DFT results

crystal	space group	system	functional	remark	result	experimental value
WN	Pnma	-	DFT-PBEsol	-	K_0 400 GPa	WN (P-6m2): bulk modulus = 342 GPa (powder, hydrostatic volume compression)
Rb4IrS4	C2/m	-	HISS	not the ground state; doubtful	calculated VBM–CBM gap 1.21 eV	-
Ba2CuPd3Zn4	C222	+1% uniaxial strain along [100]	DFT-HSE06	-	calculated VBM–CBM gap 0.00 eV	-
Ru9Al	P-6m2	(11-20) plane strained biaxially by -1.5%, remaining dimensions unchanged	DFT-r2SCAN	-	mean distance to the closest neighbouring atom 2.593 Å; minimum first-shell coordination distance d_min of Al 2.567 Å; longest Al bond length in the first coordination shell 2.724 Å	-
rubidium dibromoiodide (RbIBr2)	R-3m	[0001] axis strained uniaxially by -1.2%	DFT-HSE06	-	calculated E_g^dir 3.323 eV; strain energy per atom 0.211 meV atom⁻¹; tension-positive uniaxial stress -0.091 GPa	-
87R-SiC	R3m	+2.4% biaxial strain in the (0001) plane	DFT-HSE06	doubtful: the result may have an error that comes from the set-up or the analysis	hole effective mass (harmonic mean over directions) 0.561 m_0	unstrained SiC (phase not stated): hole mass = 1 m_e
CoPtSe4	P1	-	DFT-r2SCAN	doubtful: it includes the strain energy of another functional's geometry	formation energy per atom -0.37 eV atom⁻¹	-
Pb6Ge3Si5	R3m	-	DFT-r2SCAN	-	mass density 6.553 g/cm^3; mean distance to the closest neighbouring atom 2.584 Å; lattice parameter a 4.290 Å; unit-cell edge length c 76.38 Å; average of the 4 shortest interatomic distances from the Pb site 2.792 Å	-
Ta5Pb	Cmmm	-	r2SCAN+SOC	-	DOS within ~0.2 eV of E_F 0.641 states/eV per atom	-
KTlZn2P2	P-3m1	-	DFT-r2SCAN	-	conduction-band effective mass 0.36 m_0	-
Y3P2	R-3m	-	DFT (LDA)	doubtful: it includes the strain energy of another functional's geometry	formation energy per atom -1.29 eV atom⁻¹	-
Ba4NiTaO8	Cmmm	-	DFT-r2SCAN	doubtful	hole effective mass (harmonic mean over directions) 0.792 m_0	-
Fe5Co2	C2/m	-	mBEEF	-	magnetic moment per atom 2.39 μB/atom	-
YMn3In9	C2/m	-	DFT-PBEsol	-	V/N 20.7 Å³ per atom	-
Cr3IrN	Pm-3m	-	DFT-PBEsol	-	maximum atom-resolved spin moment 0.000 μ_B; polycrystalline Poisson's ratio ν (Hill average) 0.261; isotropic aggregate V_P 7.150 km s⁻¹; transverse acoustic velocity v_T in polycrystalline form 4.069 km s⁻¹; elastic-constant Debye temperature T_D 610.7 K	-
C2H6Hg	P21/c	-	HSE06+BSE	-	E_b (lowest direct exciton) 1.398 eV; lowest bright exciton energy 4.499 eV; refractive index at λ = 589 nm from the Bethe–Salpeter equation 1.915	-
C48H26N20	P-1	at a pressure of 1.5 GPa	HSE06+D3(BJ)	doubtful: the gap is so narrow that the bands may be crossed or inverted	calculated E_g^dir 0.210 eV	-
TiCo7	P-6m2	+0.75% (0001) biaxial strain	DFT-PBEsol	doubtful	magnetic moment per atom 1.04 μB/atom	-
Cu5Ge	R32	-	DFT-r2SCAN	-	formation energy per atom 0.01 eV atom⁻¹	-
HfZr3SnO10	R3m	-	DFT (LDA)	-	calculated VBM–CBM gap 2.77 eV	-
Pd4AuCuSn4	Pm	[010] axis strained uniaxially by +2.4%	r2SCAN+SOC	-	DOS within ~0.2 eV of E_F 0.328 states/eV per atom	-
Co2AlSi2	P-3m1	(0001) plane strained biaxially by -3%, remaining dimensions unchanged	revTPSS	-	DOS within ~0.2 eV of E_F 0.260 states/eV per atom	-
Mg6ZnGa2	P-62m	-	SevenNet-l3i5 (machine-learned potential)	-	V/N 20.0 Å³ per atom	-
CH3Cl	Cmc21	-	PET-OMAD-S+D3(BJ) (machine-learned potential)	-	V/N 10.7 Å³ per atom	-